Q: What does HSE06 give for Sr₂MnAuTe₂F₃ (R3̄m, No. 166)?
A: The calculated minimum direct energy gap is 1.56 eV.

Q: What does HSE06 give for PdTi₃O₈ (Pmmm, No. 47)?
A: The calculated minimum direct energy gap is 1.64 eV and the calculated density is 5.07 g/cc.

Task: estimate the HSE06 result for Bi₂MgHfO₈ (Imm2, No. 44).
Answer: calculated minimum direct energy gap 1.21 eV

Q: What does r2SCANh give for SrCaHf2Ta4O12 (Pmmm)?
A: The calculated minimum direct energy gap is 0.48 eV, the calculated density is 9.29 g/cc and the E_hull (compound itself excluded from the hull) is 37 meV per atom.

Q: What does r2SCAN give for YCu₃O₆ (P31m, No. 157)?
A: The calculated minimum direct energy gap is 0.96 eV.

Task: estimate the HSE06 result for KH₂PO₄ (Fdd2, No. 43).
Answer: calculated minimum direct energy gap 7.42 eV
In experiments on KH2PO4 (I-42d), the band gap is 6.95 eV (298 K).

Task: estimate the HSE06 result for Na₃MoO₄F (Pnma, No. 62).
Answer: calculated minimum direct energy gap 6.23 eV

Q: What does HSE06 give for BaCaCrF₇ (P2/c, No. 13)?
A: The calculated minimum direct energy gap is 5.97 eV, the calculated density is 4.22 g/cc and the E_hull (compound itself excluded from the hull) is 0 meV per atom.

Q: What does r2SCAN+U give for Ni3VO5 (P-1)?
A: The calculated minimum direct energy gap is 1.18 eV.

Q: What does r2SCAN give for Sr₂LaScO₅ (C2/c, No. 15)?
A: The calculated minimum direct energy gap is 4.01 eV.

Q: What does r2SCAN give for PbF₂ (P6₃/mmc, No. 194)?
A: The calculated minimum direct energy gap is 4.82 eV.
In the lab, PbF2 (Fm-3m) shows a band gap of 5.84 eV (298 K, reflectance).

Q: What does HSE06 give for fresnoite (Ba₂TiSi₂O₈)?
A: The calculated minimum direct energy gap is 6.00 eV, the calculated density is 4.39 g/cc and the E_hull (compound itself excluded from the hull) is -12 meV per atom.
As measured, Ba2TiSi2O8 (P4bm) has a density of 4.446 g/cm³ (fresnoite, tetragonal, single crystal).

Task: estimate the r2SCAN+D4 result for Ga₂Sb₂Se₃ (R3m, No. 160).
Answer: calculated minimum direct energy gap 0.21 eV

Task: estimate the r2SCAN+rVV10 result for ScSb₃S₆ (Cmc2₁, No. 36).
Answer: calculated minimum direct energy gap 1.59 eV

Task: estimate the HSE06+D3 result for BiPtTiO₆ (C2, No. 5).
Answer: calculated minimum direct energy gap 2.22 eV and calculated density 8.94 g/cc

Q: What does HSE06 give for AlPO₄ (P2₁/c, No. 14)?
A: The calculated minimum direct energy gap is 7.47 eV.